First-principles data

[HSE06] Cu6NiGe (space group P-6m2), constrained to the PdCu6Ge lattice: average DOS within approximately ±0.2 eV of the Fermi level = 0.244 states/eV per atom
[PBEsol] Au6Al (space group R-3), at 5 GPa: calculated band gap = 0.00 eV
[SevenNet-l3i5 (machine-learned potential)] ZnMn3La2Si4 (space group P-4m2): wavenumber of the lowest-lying optical phonon at the Brillouin zone centre (negative if imaginary) = 75.96 cm⁻¹
[PBEsol] CuSr2F6 (space group Cmce), uniaxially strained by +1% along [100]: net magnetization = 0.11 μB per atom
[PET-OMat-S (machine-learned potential)] Ga2B3As3Sb2 (space group Imm2): wavenumber of the lowest-lying optical phonon at the Brillouin zone centre (negative if imaginary) = 33.53 cm⁻¹
[PET-MAD-S 1.6+D3(BJ) (machine-learned potential)] C8H8ClNO6 (space group P-1), under 4 GPa pressure: cell volume per atom = 8.4 A^3/atom; vs experimental value: C8H8ClNO6 (P-1) at ambient pressure: volume 10.37 Å³/atom (223 K, diffraction)
[HSE06] Pb3Mg2S3Se2 (space group R-3m): calculated band gap = 1.02 eV
[MACE-MPA-0 (machine-learned potential)] AlRh3Gd2 (space group R-3m), under 5 GPa pressure: cell volume per atom = 17.8 A^3/atom
[LDA] ZnLiNaTe2 (space group I-4m2): cell volume per atom = 24.4 A^3/atom
[HSE06] Al4NP2Sb (space group Ima2) (remark: doubtful: it includes the strain energy of another functional's geometry): relative energy taking the Pm atomic ordering with 46% unlike-species pairs as zero = 6.747 meV per atom
[PBEsol] HfAg3KTe4 (space group P-43m): total (electronic + ionic) dielectric constant = 7.0
[r2SCAN] NiSrF4 (space group Cmcm): E_f = -3.20 eV per atom
[r2SCAN] ordered Si0.5Ge0.125Sn0.375 (space group P3m1), under biaxial strain of +1.6% in the (0001) plane: lattice strain Δd/d0 of the (0001) planes = -0.592 %
[r2SCAN] Pt2HfY (space group P4/mmm): θD from elastic constants = 209.1 K
[r2SCAN+D3(BJ)] C32H30O8S2 (space group P-1), under 0.5 GPa pressure: hole eff. mass (directional harmonic avg.) = 5.321 mₑ
[r2SCAN] Rh4CoCr2V (space group I4/mmm) (remark: doubtful): net magnetization = 0.17 μB per atom
[r2SCAN] Al3Te2Se2 (space group C2/m): avg. NN distance at the Al site (6 neighbors) = 2.736 Å
[HSE06] AlGaSTeSe (space group P1), ε_biax = -1.5% in the (100) plane, all other strains zero: strong optical absorption onset E_onset at 10 μm⁻¹ = 3.395 eV, R at 589 nm = 21.11 %, index of refraction n for 589 nm light = 2.700, extinction coefficient at 589 nm = 0.000, index of refraction n for 193 nm light = 2.505, extinction coefficient at 193 nm = 2.272
[HISS] Zr2Si (space group I4/mmm) (remark: doubtful: it includes the strain energy of another functional's geometry): relative energy E_rel (reference: I4/mcm structure) = 156.5 meV per atom
[optB88-vdW] Cd4SrGe3 (space group P4/mmm): E_f = -0.18 eV per atom
[MACE-MPA-0 (machine-learned potential)] Cd3Hg2SSe4 (space group R3m): c44 = 11.12 GPa, ν (Hill average) = 0.357, polycrystalline P-wave velocity = 3.067 km s⁻¹, polycrystalline transverse sound velocity = 1.448 km s⁻¹, θD from elastic constants = 156.5 K
[HSE06] Ba3GeO (space group Pm-3m): E_f = -1.35 eV per atom
[HSE06] purple plague (Al2Au), under biaxial strain of +2% in the (111) plane: average DOS within approximately ±0.2 eV of the Fermi level = 0.263 states/eV per atom, average band velocity magnitude at EF = 12.40 10⁵ m/s
[HSE06] Ni2LaMgSb2 (space group P-3m1) (remark: doubtful: it includes the strain energy of another functional's geometry): E_f = -0.79 eV per atom